According to HSE06 hybrid DFT, Cd3HgSe4 in Pm has a theoretical widest band gap in the vicinity of the Fermi level of 1.069 eV and a theoretical highest occupied to lowest unoccupied eigenvalue gap of 1.069 eV. At the HSE06 hybrid DFT level, an iridium substitutional on indium (Ir_In) in wurtzite InAs in P63mc (1 in every 18 substituted) shows a theoretical widest band gap in the vicinity of the Fermi level of 0.418 eV and a theoretical highest occupied to lowest unoccupied eigenvalue gap of 0.000 eV. When InAs (wurtzite, P63mc) is measured, the band gap is 0.48 eV (nanostructure, 10 K, polarized photocurrent spectroscopy). At the Hartree-Fock level, tetragonal HoBi2O4Cl in P4/mmm shows a theoretical widest band gap in the vicinity of the Fermi level of 8.898 eV and a theoretical highest occupied to lowest unoccupied eigenvalue gap of 8.898 eV. At the r2SCAN+D3(BJ) level, a neutral platinum vacancy (V_Pt) (site 1 of 3) in monoclinic Pt3SnSeS7 in Cm (24-atom host supercell) shows a theoretical widest band gap in the vicinity of the Fermi level of 0.739 eV and a theoretical highest occupied to lowest unoccupied eigenvalue gap of 0.739 eV. According to DSH, Si substituting for B in CaB2N4H16 in C2/m (1 in 6) has a theoretical widest band gap in the vicinity of the Fermi level of 5.060 eV, a theoretical highest occupied to lowest unoccupied eigenvalue gap of 3.513 eV, a net spin magnetization integrated over the cell of 1 Bohr magnetons and a maximum local spin moment of 0.067 Bohr magnetons. At the HSE06 hybrid DFT level, a 2D slab of PtS2 shows a theoretical widest band gap in the vicinity of the Fermi level of 2.734 eV and a theoretical highest occupied to lowest unoccupied eigenvalue gap of 2.734 eV. At the HSE06 hybrid DFT level, Sc2In2GaN5 in Immm shows a theoretical widest band gap in the vicinity of the Fermi level of 1.994 eV and a theoretical highest occupied to lowest unoccupied eigenvalue gap of 1.994 eV. At the DFT (PBEsol) level, a neutral zinc vacancy (V_Zn) (site 1 of 4) in rhombohedral Zn6S5Te in R3 (24-atom host supercell) (remark: doubtful: the moment doesn't fit the electron count, so bands are partly filled on this k-mesh) shows a theoretical widest band gap in the vicinity of the Fermi level of 1.607 eV and a theoretical highest occupied to lowest unoccupied eigenvalue gap of 0.000 eV. According to r2SCAN+rVV10, a lead substitutional on vanadium (Pb_V) in monoclinic CaV2O5 in P21/m (1 in every 8 substituted) (remark: doubtful) has a theoretical widest band gap in the vicinity of the Fermi level of 0.873 eV. According to r2SCAN+rVV10, Ni substituting for Ga in zinc-blende GaN in F-43m (1 in 16) has a theoretical widest band gap in the vicinity of the Fermi level of 1.167 eV and a theoretical highest occupied to lowest unoccupied eigenvalue gap of 1.167 eV. In the lab, undoped GaN (zinc-blende, F-43m) shows a band gap of 3.27 eV (approximate value). At the DFT (PBEsol) level, a cadmium substitutional on silver (Cd_Ag) in rhombohedral Mg2AgO6I in R3 (1 in every 4 substituted) shows a theoretical widest band gap in the vicinity of the Fermi level of 1.377 eV and a theoretical highest occupied to lowest unoccupied eigenvalue gap of 0.000 eV. At the HSE06 hybrid DFT level, an yttrium substitutional on barium (Y_Ba) (site 1 of 3) in hexagonal perovskite Ba5Ta4O15 (1 in every 5 substituted) (remark: doubtful: the k-mesh, or the interpolation on it, may be too coarse) shows a theoretical widest band gap in the vicinity of the Fermi level of 4.317 eV, a net spin magnetization integrated over the cell of 0.000 Bohr magnetons and a maximum local spin moment of 0.000 Bohr magnetons. In the lab, undoped Ba5Ta4O15 (hexagonal layered perovskite, P-3m1) shows an optical gap of 3.97 eV (powder, 298 K, UV-vis diffuse reflectance). At the HSE06 hybrid DFT level, a niobium substitutional on titanium (Nb_Ti) in monoclinic V2Ti2O7 in C2/m (1 in every 6 substituted) shows a theoretical widest band gap in the vicinity of the Fermi level of 1.531 eV, a theoretical highest occupied to lowest unoccupied eigenvalue gap of 0.198 eV, a net spin magnetization integrated over the cell of 13 Bohr magnetons and a maximum local spin moment of 1.975 Bohr magnetons. At the HSE06 hybrid DFT level, MgCd2Te3 in Cm shows a theoretical widest band gap in the vicinity of the Fermi level of 2.087 eV and a theoretical highest occupied to lowest unoccupied eigenvalue gap of 2.087 eV. According to DFT (PBEsol), a nickel substitutional on silicon (Ni_Si) (site 3 of 3) in HP2-SiS2 (1 in every 12 substituted) (remark: doubtful) has a theoretical widest band gap in the vicinity of the Fermi level of 1.498 eV. At the GW (G0W0@r2SCAN) level, a nickel substitutional on gallium (Ni_Ga) in orthorhombic Ga2SiO5 in Cmcm (25% Ni-doped) (remark: doubtful) shows a theoretical widest band gap in the vicinity of the Fermi level of 1.730 eV. According to HSE06+SOC, a tellurium substitutional on iodine (Te_I) in tetragonal Tl6SI4 in P4/mnc (1 in every 16 substituted) (remark: doubtful: the moment doesn't fit the electron count, so bands are partly filled on this k-mesh) has a theoretical widest band gap in the vicinity of the Fermi level of 1.315 eV, a net spin magnetization integrated over the cell of 0.881 Bohr magnetons, a maximum local spin moment of 0.290 Bohr magnetons and a magnitude of the largest atomic orbital magnetic moment of 0.099 Bohr magnetons. As measured, undoped Tl6SI4 (P4/mnc) has a band gap of 2.1 eV. At the HSE06+D3(BJ) level, triclinic In7GaSe4S4 in P1 shows a theoretical widest band gap in the vicinity of the Fermi level of 1.092 eV and a theoretical highest occupied to lowest unoccupied eigenvalue gap of 1.092 eV. At the AM05 level, a cadmium substitutional on magnesium (Cd_Mg) in orthorhombic MgGeN2 (12.5% Cd-doped) shows a theoretical widest band gap in the vicinity of the Fermi level of 2.422 eV and a theoretical highest occupied to lowest unoccupied eigenvalue gap of 2.422 eV. Experiment gives MgGeN2 (Pna21) a band gap of 4.28 eV (film, optical transmittance). According to HSE06 hybrid DFT, a neutral strontium antisite on the lead site (Sr_Pb) in monoclinic SrPb2O2Cl2 in C2/m (28-atom host supercell) has a theoretical widest band gap in the vicinity of the Fermi level of 3.516 eV and a theoretical highest occupied to lowest unoccupied eigenvalue gap of 3.516 eV. According to vdW-DF3-opt1, CdCN2 in R-3m has a theoretical widest band gap in the vicinity of the Fermi level of 2.193 eV and a theoretical highest occupied to lowest unoccupied eigenvalue gap of 2.193 eV. According to HSE06+D3(BJ), HfZr2S4Se2 in P3m1 has a theoretical widest band gap in the vicinity of the Fermi level of 1.260 eV and a theoretical highest occupied to lowest unoccupied eigenvalue gap of 1.260 eV. At the HSE06 hybrid DFT level, a tellurium substitutional on bromine (Te_Br) in orthorhombic Cs2PtCl2Br2 in Pmm2 (1 in every 8 substituted) shows a theoretical widest band gap in the vicinity of the Fermi level of 1.236 eV, a theoretical highest occupied to lowest unoccupied eigenvalue gap of 1.125 eV, a net spin magnetization integrated over the cell of 1 Bohr magnetons and a maximum local spin moment of 0.363 Bohr magnetons. According to SG4, a neutral Te vacancy (site 2 of 4) in Mg3Zn5Se4Te4 in Pm (32-atom cell) has a theoretical widest band gap in the vicinity of the Fermi level of 1.237 eV and a theoretical highest occupied to lowest unoccupied eigenvalue gap of 1.237 eV. At the MS0 level, a silicon substitutional on phosphorus (Si_P) (site 5 of 5) in triclinic In4Al2P5Sb in P1 (1 in every 10 substituted) (remark: doubtful: the k-mesh, or the interpolation on it, may be too coarse) shows a theoretical widest band gap in the vicinity of the Fermi level of 0.731 eV. At the HSE06 hybrid DFT level, Sb substituting for Lu in zircon-type LuVO4 in I41/amd (1 in 6) shows a theoretical widest band gap in the vicinity of the Fermi level of 3.394 eV and a theoretical highest occupied to lowest unoccupied eigenvalue gap of 3.394 eV. Measurements on undoped LuVO4 (I41/amd) find a band gap of 3.79 eV (normal-incidence reflectance maximum). According to HISS, In2Ga2P3As in Pm has a theoretical widest band gap in the vicinity of the Fermi level of 1.742 eV and a theoretical highest occupied to lowest unoccupied eigenvalue gap of 1.742 eV. At the mBJ level, a lead substitutional on antimony (Pb_Sb) in rhombohedral SbSnPS6 in R3 (1 in every 4 substituted) shows a theoretical widest band gap in the vicinity of the Fermi level of 0.888 eV and a theoretical highest occupied to lowest unoccupied eigenvalue gap of 0.000 eV. At the HSE06 hybrid DFT level, Ca2SnGeSe4 in P2/m shows a theoretical widest band gap in the vicinity of the Fermi level of 1.508 eV and a theoretical highest occupied to lowest unoccupied eigenvalue gap of 1.508 eV. According to DFT (PBEsol), a magnesium substitutional on indium (Mg_In) (site 2 of 2) in rhombohedral NaScIn2Cl6 in R3 (1 in every 8 substituted) has a theoretical widest band gap in the vicinity of the Fermi level of 2.826 eV and a theoretical highest occupied to lowest unoccupied eigenvalue gap of 0.000 eV. According to HSE06 hybrid DFT, a neutral Te vacancy in RbSbTe2 in R-3m (28-atom cell) has a theoretical widest band gap in the vicinity of the Fermi level of 0.747 eV and a theoretical highest occupied to lowest unoccupied eigenvalue gap of 0.747 eV. According to HSE06 hybrid DFT, a neutral Al-on-As antisite (site 2 of 3) in Al7P2As5 in I-4m2 (70-atom cell) has a theoretical widest band gap in the vicinity of the Fermi level of 0.878 eV, a theoretical highest occupied to lowest unoccupied eigenvalue gap of 0.878 eV, a net spin magnetization integrated over the cell of 2 Bohr magnetons and a maximum local spin moment of 0.365 Bohr magnetons.